Calculated properties

NdTbGaAlO6 (space group P-1)
functional: r2SCAN
ΔH_f: -3.28 eV/atom

GdCu8Mg3SbSi4Te3Se12 (space group Pm)
functional: r2SCAN
ΔH_f: -0.56 eV/atom

NiIr4Ga3 (space group I4/mmm)
functional: r2SCAN
ΔH_f: -0.34 eV/atom

CaYSi2Te6 (space group P312)
functional: r2SCAN+rVV10
ΔH_f: -0.78 eV/atom

TeSO6 (space group P-1)
functional: r2SCAN+D4
ΔH_f: -1.05 eV/atom

SnO(SO4) (space group P-1)
functional: HSE06
ΔH_f: -1.40 eV/atom

Ni6PtO8 (space group Fm-3m)
functional: r2SCAN
ΔH_f: -1.04 eV/atom

Ta5C4H (space group I4/m)
functional: r2SCAN
ΔH_f: -0.63 eV/atom

BaMg4Si2 (space group P42/mnm)
functional: r2SCAN
ΔH_f: -0.25 eV/atom

Sr3Si4Se (space group Pnma)
functional: r2SCAN
ΔH_f: -0.86 eV/atom

Mg2ZnTe3O12 (space group P-31m)
functional: r2SCAN
ΔH_f: -1.53 eV/atom

Nb5Si4 (space group Pnma)
functional: r2SCAN
ΔH_f: -0.65 eV/atom

BiMg3Al5Te9 (space group P1)
functional: r2SCAN+rVV10
ΔH_f: -0.64 eV/atom

NaScTe2 (space group R-3m)
functional: r2SCAN+rVV10
ΔH_f: -1.41 eV/atom

Hf6Ti3C2N6 (space group P-31m)
functional: r2SCAN
ΔH_f: -1.60 eV/atom

K2SbH (space group P31)
functional: r2SCAN+rVV10
ΔH_f: -0.43 eV/atom

Sc3NbCN3 (space group I-43m)
functional: r2SCAN
ΔH_f: -1.75 eV/atom

LaAgTe2 (space group P-421m)
functional: r2SCAN+rVV10
ΔH_f: -1.15 eV/atom

Cu18BeO (space group R3m)
functional: r2SCAN
ΔH_f: -0.22 eV/atom

Ba8Ta16O31 (space group I4/mmm)
functional: r2SCAN
ΔH_f: -2.86 eV/atom

SrTh3RuS3 (space group P4/mmm)
functional: r2SCAN+rVV10
ΔH_f: -1.71 eV/atom

TiFeCo2 (space group Fm-3m)
functional: r2SCAN
ΔH_f: -0.31 eV/atom

Fe2O3 (space group Pna21)
functional: r2SCAN+U
ΔH_f: -1.67 eV/atom
lab value: formation enthalpy -797.9 kJ/mol, or -1.654 eV/atom (acid solution calorimetry)

HgCdGeS4 (space group I-4)
functional: HSE06+D3
ΔH_f: -0.47 eV/atom